1. cerussite (PbCO3) [Pnma, #62]: DFT (r2SCAN) volume 13.5 Å3/atom [observed: volume = 13.54 Å³/atom (diffraction)]
2. La3CuGeSe7 [P6_3, #173]: DFT-PBEsol volume 24.8 Å3/atom [observed: volume = 25.46 Å³/atom (diffraction)]
3. 1T-PtS2: PET-OMATPES (a learned potential that was trained on r2SCAN), at its own relaxed structure and not DFT's volume 20.5 Å3/atom [observed: volume = 18.26 Å³/atom (diffraction)]
4. Co2VGa [Fm-3m, #225]: B3LYP volume 12.2 Å3/atom [observed: volume = 12.08 Å³/atom (diffraction)]
5. Li2ZrF6 [P-31m]: r2SCANh volume 10.9 Å3/atom [observed: volume = 11.09 Å³/atom (diffraction)]
6. alpha-GeSe [Pnma, #62]: PET-OMat (a learned potential that was trained on PBE), at its own relaxed structure and not DFT's volume 24.8 Å3/atom [observed: volume = 22.91 Å³/atom (diffraction)]
7. rock-salt RbF [Fm-3m]: PET-OMat (a learned potential that was trained on PBE), at its own relaxed structure and not DFT's volume 23.6 Å3/atom [observed: volume = 22.43 Å³/atom (diffraction)]
8. Au2HfAl [Fm-3m, #225]: LAK volume 18.3 Å3/atom
9. NaCrSi2O6 [C2/c]: BLYP volume 11.1 Å3/atom [observed: volume = 10.46 Å³/atom (diffraction)]
10. K2AgIn3Se6 [C2/c]: optB86b-vdW volume 30.3 Å3/atom [observed: volume = 29.69 Å³/atom (293 K, diffraction)]
11. cubic CoO [Fm-3m, #225]: r2SCANh volume 9.5 Å3/atom [observed: volume = 9.71 Å³/atom (diffraction)]
12. FeAl [Pm-3m]: PET-OMATPES (a learned potential that was trained on r2SCAN), at its own relaxed structure and not DFT's volume 11.5 Å3/atom [observed: volume = 12.32 Å³/atom (diffraction)]
13. RbFeMo2O8 [P-3m1, #164]: vdW-DF3-opt2 volume 17.3 Å3/atom
14. Th3N4 [R-3m]: MS2 volume 16.6 Å3/atom [observed: volume = 16.96 Å³/atom (diffraction)]
15. Ba3NiTa2O9 [P-3m1, #164]: r2SCAN+U volume 13.6 Å3/atom [observed: volume = 13.53 Å³/atom (diffraction)]
16. TiRh3 [Pm-3m, #221]: HSE06+D3 volume 13.2 Å3/atom [observed: volume = 13.96 Å³/atom (diffraction)]
17. pyrite FeS2: vdW-DF2 volume 14.8 Å3/atom [observed: volume = 13.25 Å³/atom (diffraction)]
18. bcc Ba: BLYP volume 66.4 Å3/atom [observed: volume = 63.44 Å³/atom (300 K, diffraction)]
19. AgCd2GaS4 [Pmn2_1, #31]: hybrid DFT (HSE06) volume 23.7 Å3/atom [observed: volume = 23.30 Å³/atom (293 K, diffraction)]
20. hübnerite (MnWO4): DFT-PBEsol volume 11.1 Å3/atom [observed: volume = 11.58 Å³/atom (diffraction)]
21. brownmillerite-type Sr2Co2O5 [Ima2, #46]: revPBE volume 13.7 Å3/atom [observed: volume = 13.36 Å³/atom (diffraction)]
22. LiZnN [F-43m]: MS2 volume 9.5 Å3/atom [observed: volume = 9.67 Å³/atom (diffraction)]
23. ZrSiS [P4/nmm, #129]: PBEsol, at 300 K with vibrations, on the crystal relaxed again in that volume 16.7 Å3/atom [observed: volume = 16.86 Å³/atom (diffraction)]
24. Cd2SnO4 [Pbam, #55]: B3LYP volume 13.1 Å3/atom [observed: volume = 12.51 Å³/atom (diffraction)]